rhombohedral BaMgOS (R3m)
functional: PBEsol
computed minimum direct band gap: 2.518 eV

orthorhombic boron nitride (Fmm2), +1.5% biaxial strain in the (010) plane
functional: rev-vdW-DF2
strain energy per atom: 12.87 meV/atom
avg. in-plane stress (+ = tension): 14.90 GPa

Sb₄Se₃Te₃, two-dimensional crystal, +1.5% biaxial strain in its plane
functional: r2SCAN
remark: doubtful
harmonic mean of the directional hole effective masses: 0.976 m₀

tetragonal PtCoB₂ (I4̄m2), +1% biaxial strain in the (001) plane
functional: PBE
cell volume per atom: 9.5 Å³ per atom

hexagonal LaOs₃Si₂ (P6/mmm), +2% uniaxial strain along [11-20]
functional: PBE
remark: doubtful
DOS within ~0.2 eV of EF: 0.872 states/eV per atom

Ge2InSbTe5 (R3m)
functional: MACE-MPA-0 (machine-learned potential)
remark: doubtful: it includes the strain energy of another functional's geometry
E_f: -0.17 eV per atom

antifluorite magnesium silicide
functional: CHGNet 0.3.0 (machine-learned potential)
cell volume per atom: 21.5 Å³ per atom
experiment: volume 21.34 Å³/atom (diffraction)

Ti4Nb4Si5Ge3 (Pm), +1.5% uniaxial strain along [100], other dimensions held
functional: PBEsol
DOS within ~0.4 eV of EF: 0.561 states/eV per atom
strain energy per atom: 1.905 meV/atom
σ (uniaxial, tension positive): 2.857 GPa

hexagonal TiMoN₂ (P6̄m2), at 4 GPa
functional: rSCAN
Fermi-surface average of vF: 2.474 10⁵ m/s

R8 Ge (R-3)
functional: MACE-MPA-0 (machine-learned potential)
cell volume per atom: 21.6 Å³ per atom
experiment: Ge (Fd-3m): volume 22.63 Å³/atom (298 K, diffraction)

TiSiO4 (I41md)
functional: PBEsol
electron effective mass: 1.87 m₀

Ce2TiAlO6 (P4/mmm)
functional: PBEsol
DOS within ~0.2 eV of EF: 1.343 states/eV per atom
spin polarization near EF: 97.59 %
highest spin moment of any atom: 1.120 Bohr magnetons

bcc tantalum, +1.5% biaxial strain in the (001) plane
functional: PBEsol
mass density: 16.78 g/cm3
mean NN distance: 2.855 Å
minimum distance from Ta to its nearest neighbors: 2.855 Å
maximum distance from Ta to its first-shell neighbors: 2.855 Å
relative change in the (001) interplanar spacing: -1.788 %
experiment: unstrained Ta (Im-3m): density 16.65 g/cm³ (initial density of shock-compression samples)

orthorhombic Cu₃NbS₂Te₂ (Cmm2)
functional: r²SCAN+rVV10
computed E_gap: 0.00 eV

rhombohedral CuNbO₃ (R3̄c), -3% uniaxial strain along [11-20]
functional: PBE
remark: doubtful: the gap is so narrow that the bands may be inverted
electron effective mass: 0.45 m₀

monoclinic Ni₃Au₃Sn₂ (Pm)
functional: r2SCAN
remark: doubtful: it includes the strain energy of another functional's geometry
E_f: -0.01 eV per atom

LaCo2C2 (I4/mmm)
functional: PBE
remark: doubtful: it includes the strain energy of another functional's geometry
E_f: -0.21 eV per atom

monoclinic InGaAl₂P₄ (Cm)
functional: PBEsol
cell volume per atom: 21.6 Å³ per atom

rhombohedral bismuth
functional: WC
DOS within ~0.4 eV of EF: 0.210 states/eV per atom

spinel V₃O₄, +2.4% biaxial strain in the (001) plane, other dimensions held
functional: PBEsol
computed E_gap: 0.00 eV

Sc2InN3 (C2/m), C2/m order with 44% unlike pairs
functional: PBE
lattice constant a: 16.78 Å
length of lattice vector b: 3.253 Å
lattice constant c: 5.596 Å
mass density: 5.672 g/cm3
mean NN distance: 2.257 Å
interaxial angle β in the conventional cell: 108.9 degrees

rhombohedral B₂NP (R3m), -0.8% biaxial strain in the (0001) plane
functional: GFN1-xTB (tight binding)
lowest Γ-point phonon frequency excluding acoustic modes (imaginary reported as negative): 281.0 cm^-1

hexagonal rhenium sulfide selenide (P6̄m2)
functional: LDA (VWN)
DOS within ~0.4 eV of EF: 0.719 states/eV per atom

rock salt mercury telluride
functional: PBE
cell volume per atom: 27.9 Å³ per atom
experiment: HgTe (F-43m): volume 33.50 Å³/atom (diffraction)